Computed values

Calculations on orthorhombic In<sub>5</sub>As<sub>3</sub>S<sub>3</sub> (space group #25) with Boltzmann equation in r2SCAN+rVV10 yield a fraction of the phonon thermal conductivity carried by interband tunneling at room temperature (r2SCAN BTE) of 1.94 %, a max-to-min anisotropy ratio of the phonon thermal conductivity at room temperature from r²SCAN BTE calculations of 2.72, a lowest principal lattice thermal conductivity at room temperature from the phonon Boltzmann equation with r2SCAN force constants of 2.32 W/(m K), an average phonon broadening relative to mode frequency at room temperature from the BTE with the r2SCAN functional of 1.70 % and a direction-averaged lattice thermal conductivity κ<sub>L</sub> at room temperature from dispersion-corrected r2SCAN of 4 W/(m K).
Calculations on rhombohedral Er<sub>2</sub>Rh<sub>3</sub>Si (space group #166) with r²SCAN yield a ΔE<sub>f</sub> of -1.07 eV atom⁻¹.
With HSE, we obtain for hexagonal NaSrAs (space group #189) a volume per atom of 27.1 Å^3/atom. In experiments on it, the volume is 27.04 Å³/atom (diffraction).
With r²SCAN, we obtain for Mg2Sn2As3P (space group C2) a calculated E<sub>gap</sub> of 1.15 eV.
With r²SCAN, we obtain for the (100) surface of BaMg5Au3 (space group Cmcm) a work function Φ of 3.46 eV.
With r²SCAN, we obtain for triclinic ordered Hf<sub>0.5</sub>Ti<sub>0.5</sub>O<sub>2</sub> (space group #2) a largest eigenvalue of κ<sub>lat</sub> (r2SCAN, phonon BTE, T = 300 K) of 6.25 W/(m K).
With r2SCAN+rVV10, we obtain for the tetragonal ordered HgSn<sub>0.5</sub>Ge<sub>0.5</sub>As<sub>2</sub>(121) surface (space group #82) a surface energy σ of 0.60 J m-2.
With r2SCAN, from the Fermi surface, we obtain for thiospinel CuTi2S4 (space group Fd-3m) a mean plasma energy ħω_p of 2.31 eV.
With r2SCAN+rVV10, we obtain for monoclinic Zn<sub>3</sub>SeS<sub>2</sub> (space group #9) a ΔE<sub>f</sub> of -0.92 eV atom⁻¹.
With r²SCAN, we obtain for pyrochlore Y2Ge2O7 (space group Fd-3m) a calculated E<sub>gap</sub> of 4.10 eV.
With r²SCAN, we obtain for tetragonal zirconia (temperature: 300) a lattice thermal conductivity κ<sub>L</sub> in the c direction at room temperature from the phonon BTE with the r2SCAN functional of 4.28 W/(m K). When it is measured, the thermal conductivity is 3 W/(m K) (tetragonal, ceramic, yttria-stabilised (Y-TZP)).
Calculations on monoclinic PbLa<sub>3</sub>O<sub>6</sub> (space group #15) with HSE yield a calculated smallest direct gap of 2.68 eV, a calculated band-gap energy (incl. SOC) of 2.64 eV, a density of 6.69 g/cc and a decomposition energy (negative if stable) of 64 meV/atom.